Computed values

Formula, Symmetry, Case, Functional, Remark, Result, measured
alpha-NiS, P63/mmc, +1.2% biaxial strain in the (0001) plane, r2SCAN meta-GGA, without LO-TO splitting, maximum zone-center phonon frequency (no LO-TO splitting) 291 cm⁻¹, unstrained NiS (R3m): highest zone-centre phonon 370 cm⁻¹ (Raman)
cubic Te, No. 221, under +3.38% shear between [100] and [001], DFT-LDA, -, density of states N(E) averaged over approximately E_F ± 0.2 eV 0.538 states/eV per atom; mean Fermi velocity ⟨v_F⟩ 16.25 10⁵ m/s; strain energy per atom 0.070 meV/atom; shear stress component 0.082 GPa, -
hexagonal SnIn, No. 194, -, r2SCAN meta-GGA, doubtful: it includes the strain energy of another functional's geometry, structural energy difference relative to the C222 form 44.77 meV/atom, -
2H-TaS2, No. 194, at p = 3 GPa, PBE+D3(BJ), without LO-TO splitting, maximum zone-center phonon frequency (no LO-TO splitting) 410 cm⁻¹, "TaS2 (2H, P63/mmc) at ambient pressure: highest zone-centre phonon 404 cm⁻¹ (single crystal, 300 K, Raman spectroscopy)"
orthorhombic Sn5CdSe6, No. 35, under uniaxial strain of +1% in the [010] direction, DFT-LDA, -, density of states N(E) averaged over approximately E_F ± 0.4 eV 0.185 states/eV per atom, -
W2TaReS8, P-6m2, +1% uniaxial strain along [11-20], PBE+D3(BJ), -, density of states N(E) averaged over approximately E_F ± 0.4 eV 0.361 states/eV per atom; electron spin polarization in an energy window around E_F 12.45 %; largest local magnetic moment (spin contribution) 0.384 μ_B; strain energy per atom 0.906 meV/atom; uniaxial stress σ (positive in tension) 1.597 GPa, -
tetragonal SnHfSr2O6, No. 87, -, HSE06 hybrid DFT, -, theoretical energy band gap 5.94 eV, -
NbSnS4, P-3m1, on the lattice of TiSnS4, PBE+D3(BJ), -, density of states N(E) averaged over approximately E_F ± 0.2 eV 0.385 states/eV per atom, -
trigonal GaInN2, No. 156, -, DFT (PBE), without LO-TO splitting, maximum zone-center phonon frequency (no LO-TO splitting) 619 cm⁻¹, -
monoclinic Co4GeSi3, No. 4, under uniaxial strain of +1.5% in the [001] direction, PET-OMat-S (machine-learned potential), -, strain energy per atom 1.994 meV/atom; uniaxial stress σ (positive in tension) 3.747 GPa, -
SrFe2SnO6, P4/mmm, at 8 GPa, r2SCAN meta-GGA, -, density of states N(E) averaged over approximately E_F ± 0.2 eV 0.303 states/eV per atom; electron spin polarization in an energy window around E_F -5.50 %; largest local magnetic moment (spin contribution) 2.922 μ_B, -
tetragonal perovskite NbKO3, -, under uniaxial strain of +1.6% in the [100] direction, CHGNet 0.3.0+D3(BJ) (machine-learned potential), -, V/N 13.4 Å³ per atom, unstrained NbKO3 (P4mm): volume 12.98 Å³/atom (diffraction)
hexagonal BiTeCl, No. 186, ε_biax = +4.5% in the (0001) plane, PBE+D3(BJ), doubtful, "orientationally averaged electronic relative permittivity ε_r,∞ 9.985; polarization-averaged long-wavelength refractive index 3.160", -
monoclinic AlIn3P2N2, No. 8, -, DFT-LDA, doubtful: it includes the strain energy of another functional's geometry, total energy with respect to the Amm2-ordered phase 25.97 meV/atom, -
hexagonal AgLiB2, No. 187, at p = 6 GPa, PBE+D3, -, density of states N(E) averaged over approximately E_F ± 0.2 eV 0.144 states/eV per atom, -
kalsilite AlKSiO4, No. 159, -, r2SCAN meta-GGA, -, V/N 14.4 Å³ per atom, volume 14.32 Å³/atom (diffraction)
hcp Ir, -, -, DFT (PBEsol), without LO-TO splitting, maximum zone-center phonon frequency (no LO-TO splitting) 204 cm⁻¹, -
FePtNi6, Fm-3m, "+2% biaxial strain in the (111) plane, other dimensions held", DFT (PBE), -, net magnetization 0.87 μ_B/atom, -
bcc W, -, -, revPBE, -, density of states N(E) averaged over approximately E_F ± 0.2 eV 0.456 states/eV per atom; mean Fermi velocity ⟨v_F⟩ 7.922 10⁵ m/s; G_H 146.3 GPa; VRH Young's modulus 377.2 GPa; second-order elastic constant C11 503.0 GPa; second-order elastic constant C12 194.8 GPa, "shear modulus 150 GPa (approximate), Young's modulus 410 GPa (wire), C11 523.3 GPa (single crystal, 298 K), C12 198 GPa (bcc)"
trigonal MoWN2, No. 156, ε_biax = -1.5% in the (10-10) plane, r2SCAN meta-GGA, "doubtful: the average over energy may be far from the value at the Fermi level itself, and can even change the other way", density of states N(E) averaged over approximately E_F ± 0.2 eV 0.640 states/eV per atom, -
tetragonal Hg4S2TeSe, No. 115, -, Stillinger-Weber (force field), -, second-order elastic constant C44 23.80 GPa, -
Mg2Pb3As3, P4mm, -, MACE-MPA-0 (machine-learned potential), -, E_f 0.01 eV atom⁻¹, -
monoclinic Ge2Si3, No. 12, -, GW (G0W0@PBE), -, theoretical direct band gap 1.210 eV, -
cubic SiGe3C4, No. 215, under uniaxial strain of -1% in the [001] direction, DFT (PBEsol), -, orientationally averaged effective hole mass (harmonic average) 0.508 m_e; strain energy per atom 1.024 meV/atom; uniaxial stress σ (positive in tension) -2.740 GPa, -
trigonal InNaB2C2, No. 164, at p = 1.5 GPa, DFT (PBEsol), -, density of states N(E) averaged over approximately E_F ± 0.2 eV 0.238 states/eV per atom, -
CSi7, R3, -, DFT-LDA, -, density of states N(E) averaged over approximately E_F ± 0.2 eV 0.124 states/eV per atom, -
rhombohedral SnPbSeTe, No. 160, at p = 2 GPa, DFT-LDA, -, V/N 27.8 Å³ per atom, -
SrLaGaO4, I4mm, "+1.5% biaxial strain in the (110) plane, other dimensions held", HSE06@PBE, -, theoretical energy band gap 5.28 eV, -
Co2P, Fm-3m, -, DFT (PBEsol), -, V/N 11.0 Å³ per atom, Co2P (Pnma): volume 10.92 Å³/atom (diffraction)
A-type Lu2O3, No. 164, -, PW91, -, V/N 13.0 Å³ per atom, Lu2O3 (I213): volume 13.94 Å³/atom (diffraction)
rhombohedral TaNaN2, No. 166, ε_biax = +3% in the (0001) plane, DFT (PBEsol), -, strain component in the direction normal to (0001) -1.161 %, -
tetragonal PdCoPt, No. 107, -, MACE-MPA-0 (machine-learned potential), -, V/N 14.2 Å³ per atom, -